Computed values

Within HISS, platinum digermanide (PtGe2) (No. 58) (+1% isotropic strain within the (001) plane) is found to have a volume of 17 Å³/atom. In the lab, unstrained PtGe2 (Pnnm) shows a volume of 17.39 Å³/atom (diffraction).

Within r2SCAN, Mo2TiSi3 (Amm2) (-0.75% uniaxial strain along [010]) is found to have a volume of 14 Å³/atom.

Within HSE03, TaSiP (No. 129) is found to have a volume of 15 Å³/atom.

ordered GaTe0.5Se0.5 (No. 160) was studied in SevenNet-l3i5+D3(BJ) (machine-learned potential), where its volume equals 28 Å³/atom.

CaLaAuNi (No. 38) was studied in PET-OMat-S (machine-learned potential), where its volume equals 25 Å³/atom.

Within HSE06, Hf4AgCu (No. 123) is found to have a volume of 20 Å³/atom.

Within HSE06, V7Ir (No. 139) is found to have a volume of 13 Å³/atom.

Within HSE06, V3Mo5 (No. 123) (16 GPa) is found to have a volume of 14 Å³/atom.

ZrN (P-62m) (+1.2% biaxial strain in the (0001) plane) was studied in PBEsol, where its volume equals 13 Å³/atom. Experimentally, unstrained ZrN (Fm-3m) has a volume of 11.99 Å³/atom (diffraction).

Within PBEsol, Ir7Ga (No. 225) is found to have a volume of 14 Å³/atom.

Within PBEsol, silicon carbide (SiC) (No. 44) (+0.8% isotropic strain within the (100) plane) is found to have a volume of 11 Å³/atom. In the lab, unstrained SiC (R3m) shows a volume of 10.33 Å³/atom (diffraction).

bismuth selenobromide (BiSeBr) (No. 11) was studied in LDA, where its volume equals 30 Å³/atom.

YSc3O6 (R-3) was studied in LDA, where its volume equals 13 Å³/atom.

Within r2SCAN, YPt3B2 (No. 191) is found to have a volume of 14 Å³/atom.

Within MS2, MgSc2O (No. 166) is found to have a volume of 17 Å³/atom.

HfNbSi (No. 46) was studied in r2SCAN, where its volume equals 17 Å³/atom.